anisotropic Eliashberg theory in r2SCAN run on Cs2K (space group I4/mmm) finished: anisotropic Eliashberg Tc (r2SCAN) = 0.0 K
anisotropic Eliashberg theory in r2SCAN run on rhombohedral C2Hf3N2Nb (space group R-3m, No. 166) finished: anisotropic Eliashberg Tc (r2SCAN) = 8.7 K
anisotropic Eliashberg theory in r2SCAN run on orthorhombic InNiSc (space group Pmma, No. 51) finished: anisotropic Eliashberg Tc (r2SCAN) = 1.6 K
anisotropic Eliashberg theory in r2SCAN run on orthorhombic Co3GaTi3 (space group Cmcm, No. 63) finished: anisotropic Eliashberg Tc (r2SCAN) = 0.8 K
anisotropic Eliashberg theory in r2SCAN run on tetragonal BaPb6Sn2 (space group P4/mmm, No. 123) finished: anisotropic Eliashberg Tc (r2SCAN) = 3.1 K
anisotropic Eliashberg theory in r2SCAN run on hexagonal B2Ir3Pr (space group P6/mmm, No. 191) finished: anisotropic Eliashberg Tc (r2SCAN) = 6.3 K
anisotropic Eliashberg theory in r2SCAN run on tetragonal Ag2NbPd5 (space group I4/mmm, No. 139) finished: anisotropic Eliashberg Tc (r2SCAN) = 0.0 K
anisotropic Eliashberg theory in r2SCAN run on monoclinic CaCoSi2 (space group P21/m, No. 11) finished: anisotropic Eliashberg Tc (r2SCAN) = 0.0 K
anisotropic Eliashberg theory in r2SCAN run on SrCaCd4 (space group P6/mmm) finished: anisotropic Eliashberg Tc (r2SCAN) = 0.4 K
anisotropic Eliashberg theory in r2SCAN run on DyHfB4 (space group P6/mmm) finished: anisotropic Eliashberg Tc (r2SCAN) = 0.0 K
anisotropic Eliashberg theory in r2SCAN run on rhombohedral Al2C3Zr5 (space group R-3m, No. 166) finished: anisotropic Eliashberg Tc (r2SCAN) = 0.7 K
anisotropic Eliashberg theory in r2SCAN run on rhombohedral ordered TbSe0.5S0.5 (space group R3m, No. 160) finished: anisotropic Eliashberg Tc (r2SCAN) = 0.0 K
anisotropic Eliashberg theory in r2SCAN run on tetragonal Ge2IrLaPd (space group P4/nmm, No. 129) finished: anisotropic Eliashberg Tc (r2SCAN) = 2.7 K
anisotropic Eliashberg theory in r2SCAN run on orthorhombic Ca2NiPd2 (space group Cmce, No. 64) finished: anisotropic Eliashberg Tc (r2SCAN) = 0.0 K
anisotropic Eliashberg theory in r2SCAN run on orthorhombic PbTmZr2 (space group Cmcm, No. 63) finished: anisotropic Eliashberg Tc (r2SCAN) = 0.0 K
anisotropic Eliashberg theory in r2SCAN run on orthorhombic GeLa (space group Cmcm, No. 63) finished: anisotropic Eliashberg Tc (r2SCAN) = 0.9 K
anisotropic Eliashberg theory in r2SCAN run on orthorhombic Ga3GeSc4 (space group Imm2, No. 44) finished: anisotropic Eliashberg Tc (r2SCAN) = 0.7 K
anisotropic Eliashberg theory in r2SCAN run on trigonal Cl3La4Pb2 (space group P-3m1, No. 164) finished: anisotropic Eliashberg Tc (r2SCAN) = 0.4 K
anisotropic Eliashberg theory in r2SCAN run on Heusler Cu2InSc (space group Fm-3m, No. 225) finished: anisotropic Eliashberg Tc (r2SCAN) = 0.0 K
anisotropic Eliashberg theory in r2SCAN run on β1-AlCu3 (space group Fm-3m, No. 225) finished: anisotropic Eliashberg Tc (r2SCAN) = 0.0 K
anisotropic Eliashberg theory in r2SCAN run on orthorhombic ordered Hf0.125Zr0.875 (space group Immm, No. 71) finished: anisotropic Eliashberg Tc (r2SCAN) = 9.5 K
anisotropic Eliashberg theory in r2SCAN run on orthorhombic AlCu2 (space group Cmcm, No. 63) finished: anisotropic Eliashberg Tc (r2SCAN) = 0.0 K
anisotropic Eliashberg theory in r2SCAN run on orthorhombic NO2Sc3 (space group Immm, No. 71) finished: anisotropic Eliashberg Tc (r2SCAN) = 1.3 K
anisotropic Eliashberg theory in r2SCAN run on orthorhombic Ag2Au3Ba3 (space group Cmcm, No. 63) finished: anisotropic Eliashberg Tc (r2SCAN) = 0.0 K
anisotropic Eliashberg theory in r2SCAN run on tetragonal AgDyIn2 (space group I4/mmm, No. 139) finished: anisotropic Eliashberg Tc (r2SCAN) = 0.0 K
anisotropic Eliashberg theory in r2SCAN run on Hf3Al4C6 (space group R-3m) finished: anisotropic Eliashberg Tc (r2SCAN) = 0.0 K
anisotropic Eliashberg theory in r2SCAN run on Hf3Si2 (space group P4/mbm) finished: anisotropic Eliashberg Tc (r2SCAN) = 0.4 K
anisotropic Eliashberg theory in r2SCAN run on monoclinic FN5Y6 (space group C2/m, No. 12) finished: anisotropic Eliashberg Tc (r2SCAN) = 0.0 K
anisotropic Eliashberg theory in r2SCAN run on rhombohedral B6Co2Pr5 (space group R-3m, No. 166) finished: anisotropic Eliashberg Tc (r2SCAN) = 0.0 K
anisotropic Eliashberg theory in r2SCAN run on orthorhombic CuS (space group Cmcm, No. 63) finished: anisotropic Eliashberg Tc (r2SCAN) = 0.0 K [measured: superconducting temperature = 1.6 K]
anisotropic Eliashberg theory in r2SCAN run on BiSc3Te2 (space group R-3m) finished: anisotropic Eliashberg Tc (r2SCAN) = 0.0 K
anisotropic Eliashberg theory in r2SCAN run on Zr4CN3 (space group R-3m) finished: anisotropic Eliashberg Tc (r2SCAN) = 8.4 K